First-principles data

With DFT (r2SCAN), we obtain for Cu₁₅O₈ [R-3m] a formation energy of -0.5 eV atom⁻¹.

With DFT (r2SCAN), we obtain for AuTlS₂ [Pmna] a formation energy of -0.3 eV atom⁻¹.

With r²SCAN+rVV10, we obtain for SiNH [R3m] a formation energy of -0.7 eV atom⁻¹.

Calculations on CdInGaGeN4 [I-4] with DFT (r2SCAN) yield a formation energy of -0.2 eV atom⁻¹.

With r²SCAN+rVV10, we obtain for GeNb2Te4 [P-1] a formation energy of -0.6 eV atom⁻¹.

When SiSe2 (Ibam) is measured, the formation enthalpy is -180 kJ/mol (298 K, thermochemical tables). With r²SCAN+rVV10, we obtain for orthorhombic silicon diselenide a formation energy of -0.5 eV atom⁻¹.

Calculations on magnesium indium sulfide [Pnma] with DFT (r2SCAN) yield a formation energy of -1.0 eV atom⁻¹.

Calculations on AlInO₃ [R32] with DFT (r2SCAN) yield a formation energy of -2.5 eV atom⁻¹.

Calculations on NbSiAs [P4/nmm] with DFT (PBEsol) yield a formation energy of -0.7 eV atom⁻¹.

Calculations on Sc₂₄K₁₃S₄₀ [R-3m] with r²SCAN+rVV10 yield a formation energy of -2.1 eV atom⁻¹.

With DFT (r2SCAN), we obtain for Sr2Ga [Pnma] a formation energy of -0.3 eV atom⁻¹.

With DFT (r2SCAN), we obtain for ordered GaSb₀.₅As₀.₅ [Pmc2₁] a formation energy of -0.3 eV atom⁻¹.

Calculations on SnGaSbO₆ [P4₂nm] with DFT (r2SCAN) yield a formation energy of -1.8 eV atom⁻¹.

In the lab, Mo3C2 (phase not stated) shows a formation enthalpy of -64 kJ/mol, or -0.133 eV/atom. With DFT (r2SCAN), we obtain for Mo₃C₂ [Cmcm] a formation energy of 0.0 eV atom⁻¹.

With r²SCAN+rVV10, we obtain for ThLaCsGeS₂ [P3m1] a formation energy of -1.7 eV atom⁻¹.

Calculations on Ga12SbAs4P7 [Cm] with r²SCAN+rVV10 yield a formation energy of -0.4 eV atom⁻¹.

Calculations on AuPt₇Mg₂ [P4/mmm] with DFT (r2SCAN) yield a formation energy of -0.5 eV atom⁻¹.

With hybrid DFT (HSE06), we obtain for KSr2Y2Ge2O8(AsO4) [Ibca] a formation energy of -2.5 eV atom⁻¹.

With DFT (r2SCAN), we obtain for Al₂Pb₂O₅ [Pbam] a formation energy of -2.2 eV atom⁻¹.

Calculations on Al₁₀Sr₃Si₂ [I4/mmm] with DFT (r2SCAN) yield a formation energy of -0.3 eV atom⁻¹.

Calculations on SnRu₂Sc₃Cs [I4/mmm] with DFT (r2SCAN) yield a formation energy of -0.5 eV atom⁻¹.

With r²SCAN+rVV10, we obtain for Pt₃Te [I4/mmm] a formation energy of -0.1 eV atom⁻¹.

Calculations on NaTlS3 [P-1] with r²SCAN+rVV10 yield a formation energy of -0.5 eV atom⁻¹.

Calculations on Mg₂₀BaB₃₂ [P6/mmm] with DFT (r2SCAN) yield a formation energy of -0.1 eV atom⁻¹.